First-principles data

## rhombohedral Be4 Cu1 N3 (#166)
HSE06 hybrid DFT results
calculated band gap: 2.00 eV

## tetragonal Ga1 Pt2 (#139)
r2SCAN meta-GGA results
calculated band gap: 0.00 eV

## monoclinic Hg1 Te6 (#15)
HSE06 hybrid DFT results
calculated band gap: 0.65 eV

## tetragonal As2 Ca1 Sr2 (#122)
r²SCAN+rVV10 results
calculated band gap: 0.39 eV

## tetragonal Ga1 In1 N2 (#122)
HSE06 hybrid DFT results
calculated band gap: 1.50 eV
experiment: In0.5Ga0.5N (alloy, wurtzite, P63mc): band gap 1.75 eV (film, 295 K, optical absorption)

## rhombohedral phosphorus(III) fluoride (#160)
HSE06 hybrid DFT results
calculated band gap: 7.21 eV

## hexagonal sodium auride (#194)
r²SCAN+rVV10 results
calculated band gap: 0.00 eV

## orthorhombic Ag1 Al4 Cs3 O8 (#63)
G0W0 with spin-orbit coupling results
calculated band gap: 4.53 eV

## monoclinic Ga2 Mo1 Sn1 Ta8 (#15)
r2SCAN meta-GGA results
calculated band gap: 0.00 eV

## rhombohedral Nb1 O6 Rb1 Sc2 (#148)
PBE0 results
calculated band gap: 6.08 eV

## tetragonal Al1 In1 P2 (#122)
DD-r²SCANH with spin-orbit coupling results
calculated band gap: 2.52 eV
experiment: Al0.5In0.5P (alloy, F-43m): smallest direct gap 2.69 eV (film, 5 K)

## monoclinic Li2 Mg1 Nb2 O8 Ta2 (#10)
DD-r²SCANH with spin-orbit coupling results
calculated band gap: 2.49 eV

## tetragonal Cd1 Na2 Sn1 Te4 (#121)
HSE06+D3 results
calculated band gap: 1.47 eV

## GaSbS (Pnma)
HSE06 hybrid DFT results
calculated band gap: 1.66 eV

## orthorhombic Ba1 Ca1 Mg1 Te3 (#62)
evGW0 results
calculated band gap: 3.22 eV

## orthorhombic Ag1 Al4 K2 Na1 S8 (#19)
HSE06 hybrid DFT results
calculated band gap: 3.73 eV

## monoclinic As1 O13 Pb4 Sn2 Ta1 (#7)
r2SCAN meta-GGA results
calculated band gap: 1.82 eV

## tetragonal Au2 Ba1 O4 (#88), start: r²SCAN
GW (G0W0@r²SCAN) results
calculated band gap: 3.15 eV

## monoclinic I2 Nb1 S1 (#5)
HSE06 hybrid DFT results
calculated band gap: 1.34 eV

## Sc2MgIr2Sb2 (I-42d)
r2SCAN meta-GGA results
calculated band gap: 0.70 eV

## cubic Ge6 K7 Na1 Sn2 (#205)
HSE06 hybrid DFT results
calculated band gap: 1.85 eV

## orthorhombic B1 H2 N1 (#51)
HSE06 hybrid DFT results
calculated band gap: 4.15 eV

## MoTc3Rh2Si6 (P3)
r2SCAN meta-GGA results
calculated band gap: 0.00 eV

## tetragonal Al2 Na1 Rb1 Te4 (#125)
HSE06 hybrid DFT results
calculated band gap: 2.13 eV